Computed values

InLa₃O₃ (space group C2/m), neutral La monovacancy (site 1 of 3), 28-atom cell, from the pure elements | BEEF-vdW (remark: doubtful: it includes the strain energy of another functional's geometry) | energy of formation 2.8 eV
HfPtPd2 (space group I4/mmm), (100) surface, 4.0 Å film | rev-vdW-DF2 (remark: doubtful: it includes the strain energy of another functional's geometry) | surface energy σ 2.2 J/m²
vacancy-ordered double perovskite Cs2TeCl6 (space group Fm-3m), neutral Te-on-Cl antisite, 36-atom cell | PBEsol | total spin magnetic moment of the cell 1 μ_B | largest local magnetic moment (spin contribution) 0.405 μ_B
As₃Ga₇InP₅ (space group Cm) | r2SCAN+rVV10 | formation energy from the elements -0.5 eV atom⁻¹
(101) N₂SbU₂ surface (space group I4/mmm), 10.9 Å film | r2SCAN | density of states within about 0.2 eV of the Fermi energy 0.506 states/eV per atom | near-E_F spin polarization 86.66 % | largest local magnetic moment (spin contribution) 1.713 μ_B
Ni₆TaZn (space group P6̄m2), substitutional Al impurity at the Zn site, 1 in 6 | r2SCAN | cell length a 5.097 Å | lattice parameter c 4.093 Å | doped-site bond distance d_avg, averaged over the 12 nearest neighbours 2.536 Å | ΔV/V (per-atom volumes) -0.034 %
(100) AlCaPt₂Si surface (space group P4/nmm), 12.4 Å film | N12 (remark: doubtful: it includes the strain energy of another functional's geometry) | surface energy σ 1.3 J/m²
CoCu₃NiRu₂ (space group Imm2) | PET-OMat-S (machine-learned potential) | isotropic aggregate V_S 2.727 km s⁻¹ | Debye temperature (elastic) 395.0 K
P₄S₅Se (space group P1) | r2SCAN+D3(BJ) | mixing enthalpy with respect to P21/c P₂S₃ and P21/c P₂Se₃ 2.049 meV/atom
BaCaZnAs2 (space group Cmc21), (110) surface, 16.7 Å film | PET-OMat-S (machine-learned potential) | surface energy σ 0.7 J/m²
Mn2SnS6 (space group C2/m) | HSE06 | largest local magnetic moment (spin contribution) 3.466 μ_B
Ag₂BeSe₄Si (space group I4̄), substitutional Co impurity at the Ag site (site 1 of 2), 1 in 10 | BEEF-vdW | total spin magnetic moment of the cell 1.999 μ_B | largest local magnetic moment (spin contribution) 1.773 μ_B
Cr₂SiSn₃ (space group C2) | PBEsol (remark: not the ground state) | calculated band gap 0.0 eV
GaMgZn (space group C2/m), neutral Ar interstitial defect, 24-atom cell | HSE06 | density of states within about 0.4 eV of the Fermi energy 0.267 states/eV per atom
(110) Au₅In surface (space group P2/m), 8.5 Å film | HSE06 (remark: doubtful: the cells may differ in a second way, such as a distortion that only some of them made, so their differences needn't come from the stated change) | electron work function 4.7 eV
NpFe4Al8 (space group I4/mmm), Si substituting for Al (14-fold site), 6.25% Si | r2SCAN+SOC | density of states within about 0.4 eV of the Fermi energy 0.569 states/eV per atom | total spin magnetic moment of the cell 19.2 μ_B | largest local magnetic moment (spin contribution) 3.160 μ_B | maximum absolute site-resolved orbital moment m_orb 1.386 μ_B
CuTi₂W (space group P4/mmm) | PBEsol | lowest Γ-point phonon frequency excluding acoustic modes (imaginary reported as negative) 143.3 cm-1
CoHfSi₂Zr (space group I4̄m2) | PBEsol (remark: doubtful: it relaxed to a cell whose proportions differ from the given one's by over 8%) | volume per atom 16 Å^3/atom
(100) In₂Ir₂Sr surface (space group I4/mmm), 6.7 Å film | PBEsol | surface energy σ 1.1 J/m²
Ga₃YZn, thin film exposing the (100) face, about 8 Å thick, with In for the outermost Ga | PBEsol | nearest-neighbor distance averaged over all atoms 2.635 Å | thickness t measured between outermost atomic centres 7.271 Å | nearest-neighbor distance between a substituted site and the rest of the film 2.528 Å
(110) S₄SnZr surface (space group Imma), 10.3 Å film | LDA | conduction band minimum below the vacuum level 5.4 eV
Sr2MgSn (space group Fm-3m), (110) surface, 17.0 Å film | HSE06 | calculated band gap 0.0 eV
(0001) alpha-cobalt metal surface (space group P6₃/mmc), 9.9 Å film | HSE06 (remark: doubtful: the cells may be in different spin or electronic states, so their differences needn't come from the stated change) | density of states within about 0.2 eV of the Fermi energy 0.275 states/eV per atom | near-E_F spin polarization -29.99 % | largest local magnetic moment (spin contribution) 2.052 μ_B
Be₃Ge₄MgP₈ (space group C2) | mBJ | electron band mass 0.58 m0
Hf2ZnN, (11-20) film, about 10 Å thick (on the ordered crystal's own axes), with Mn for the outermost Zn | HSE03 | net magnetization 0.4 μB per atom
Al (aluminium) (space group I4/mmm), (110)-oriented surface, 22.0 Å film | r2SCAN | electron work function 4.4 eV [measured: Al (fcc, Fm-3m): work function 4.28 eV ((110) face)]
η-N₂Ti₃ (space group R3̄m) | rMS-RPBEl | density of states within about 0.2 eV of the Fermi energy 0.406 states/eV per atom
YAlO3 (space group Pnma), Pd substituting for Al, 12.5% Pd | r2SCAN | total spin magnetic moment of the cell 1 μ_B | largest local magnetic moment (spin contribution) 0.606 μ_B
Cu10Sn3 (space group P63/m), Al substituting for Sn, 1 in 6 | MS0 (remark: doubtful) | density of states within about 0.4 eV of the Fermi energy 0.222 states/eV per atom
SnS (stannous sulfide) (space group P4/nmm), (001)-oriented surface, 11.5 Å film | LDA | valence band maximum below the vacuum level 4.5 eV [measured: SnS (Pnma): ionisation energy 4.71 eV (single crystal, 300 K, XPS)]
BaSrCa2Zn4Sn4 (space group C2/m) | vdW-DF3-opt1 | volume per atom 26 Å^3/atom
CsIO₃ (caesium iodate) (space group Pmn2₁), substitutional Ti impurity at the I site, 1 in 6 | r2SCAN | total spin magnetic moment of the cell 1 μ_B | largest local magnetic moment (spin contribution) 0.513 μ_B